Simulation summary

Q: What does BLYP give for AgMgNiY2 in Cmmm (+3% biaxial strain in the (100) plane)?
A: The average volume per atom is 24.0 Å³/atom.

Task: estimate the WC result for Al4AsP3 in Pm.
Answer: calculated minimum direct band gap 1.315 eV

Task: estimate the SevenNet-l3i5 (machine-learned potential) result for Cd2NbO6Y in Fm-3m.
Answer: lowest zone-centre optic mode frequency (negative when imaginary) -269.0 cm^-1

Q: What does PBE+D3(BJ) give for SSeV in P-6m2 (+2% biaxial strain in the (0001) plane)?
A: The magnetic moment is 0.27 μB/atom.

Q: What does SevenNet-0 (machine-learned potential) give for B3PSb2 in P3m1 (-1% biaxial strain in the (0001) plane)?
A: The average volume per atom is 16.2 Å³/atom.

Task: estimate the r2SCAN result for PbMg5S3Se3 in Cm.
Answer: CBM effective mass 0.97 mₑ

Q: What does PET-OMAD-S (machine-learned potential) give for KSr2AsI2 in P-6m2?
A: The Voigt–Reuss–Hill shear modulus is 12.32 GPa, the modulus of elasticity (Hill average) is 31.14 GPa, the second-order elastic constant C11 is 36.82 GPa, the second-order elastic constant C12 is 19.00 GPa, the second-order elastic constant C13 is 10.52 GPa and the second-order elastic constant C33 is 43.97 GPa.

Task: estimate the PBE result for NbO4W in Cmmm (-1.2% biaxial strain in the (001) plane).
Answer: density of states within about 0.2 eV of the Fermi energy 0.500 states/eV per atom, energy relative to the unstrained structure 5.430 meV atom⁻¹ and mean in-plane stress σ_∥ (positive = tensile) -6.022 GPa

Q: What does PBEsol give for CN2Ti3 in P-3m1 (on the lattice of Hf3CN2)?
A: The density of states within about 0.2 eV of the Fermi energy is 0.496 states/eV per atom.

Q: What does vdW-DF2 give for CdMn2PdSb2 in Pm (remark: doubtful: the cells may differ in a second way, such as a distortion that only some of them made, so their differences needn't come from the stated change)?
A: The magnetic moment is 0.02 μB/atom.

Q: What does PBE+U give for AgCaF6Fe in P-31c?
A: The E_f is -2.86 eV per atom.

Q: What does LDA give for Hf3N8W5 in Pmm2?
A: The density of states within about 0.4 eV of the Fermi energy is 0.263 states/eV per atom.

Q: What does SevenNet-0 (machine-learned potential) give for F5LiO3Zn5 in R3m?
A: The lowest zone-centre optic mode frequency (negative when imaginary) is 67.79 cm^-1.

Task: estimate the rigid-ion Morse (force field) result for O9Sr3Ti2Zr in P4/mmm (remark: without LO-TO splitting).
Answer: highest optical phonon frequency at Γ 1021 cm^-1

Task: estimate the PBE result for rock-salt europium monosulfide (-0.8% uniaxial strain along [111]).
Answer: magnetic moment 3.48 μB/atom
In the lab, unstrained EuS (rock-salt, Fm-3m) shows a saturation moment per atom of 3.44 μB.

Q: What does PBE give for HfZrO4 (hafnium zirconate) in I41/a (+1.5% shear strain between [110] and [001])?
A: The energy relative to the unstrained structure is 0.106 meV atom⁻¹ and the tangential stress is 0.211 GPa.

Task: estimate the PBEsol result for half-Heusler lithium zinc nitride (+1.6% biaxial strain in the (110) plane, other dimensions held).
Answer: energy relative to the unstrained structure 4.222 meV atom⁻¹ and mean in-plane stress σ_∥ (positive = tensile) 4.576 GPa

Q: What does revPBE give for AlSb (aluminium antimonide) in Cmcm (+1.5% uniaxial strain along [010])?
A: The average volume per atom is 25.1 Å³/atom.
When unstrained AlSb (F-43m) is measured, the volume is 28.86 Å³/atom (diffraction).

Task: estimate the SevenNet-0 (machine-learned potential) result for YZnGaO4 in R3m (+1.6% biaxial strain in the (10-10) plane).
Answer: average volume per atom 13.0 Å³/atom

Q: What does PBE give for Sr2ZrRuO6 in I4/m?
A: The density of states within about 0.2 eV of the Fermi energy is 0.272 states/eV per atom, the electron spin polarization in an energy window around E_F is -99.11 % and the maximum site-projected spin moment is 1.093 μ_B.

Task: estimate the PBE result for BaBiLa in I4/mmm.
Answer: density of states within about 0.2 eV of the Fermi energy 1.263 states/eV per atom

Q: What does HSE06@PBE give for a nanosheet of SSn2Te?
A: The calculated bandgap is 0.84 eV.

Task: estimate the PBE result for C4MoTa3 in Pm-3m.
Answer: E_f -0.45 eV per atom

Task: estimate the LDA result for InAl2Sb2As in Imm2.
Answer: CBM effective mass 0.07 mₑ

Q: What does MACE-MPA-0 (machine-learned potential) give for Zr2TaC3 in P-3m1?
A: The average volume per atom is 12.4 Å³/atom.

Task: estimate the PET-OMat-S (machine-learned potential) result for AgLaO2 in P-6m2 (-1.5% biaxial strain in the (0001) plane).
Answer: average volume per atom 18.0 Å³/atom

Q: What does PBE give for B27 titanium monosilicide (-1.5% uniaxial strain along [001])?
A: The density of states within about 0.2 eV of the Fermi energy is 0.300 states/eV per atom, the energy relative to the unstrained structure is 3.019 meV atom⁻¹ and the uniaxial normal stress (compression negative) is -4.191 GPa.

Task: estimate the RPBE+D3 result for GaBiO4 in P3121.
Answer: CBM effective mass 0.44 mₑ

Q: What does PBE give for LiO6Pb2Re in Fm-3m?
A: The calculated minimum direct band gap is 1.522 eV.

Q: What does PBEsol give for full-Heusler Li2NaSb?
A: The lowest zone-centre optic mode frequency (negative when imaginary) is 143.2 cm^-1.

Task: estimate the r2SCAN result for KVO3 (potassium vanadium trioxide) in Pbcm.
Answer: magnetic moment 0.00 μB/atom

Task: estimate the PET-MAD-S 1.6 (machine-learned potential) result for Cu5Mg3 in C222 (+1% uniaxial strain along [001]).
Answer: energy relative to the unstrained structure 0.420 meV atom⁻¹ and uniaxial normal stress (compression negative) 0.946 GPa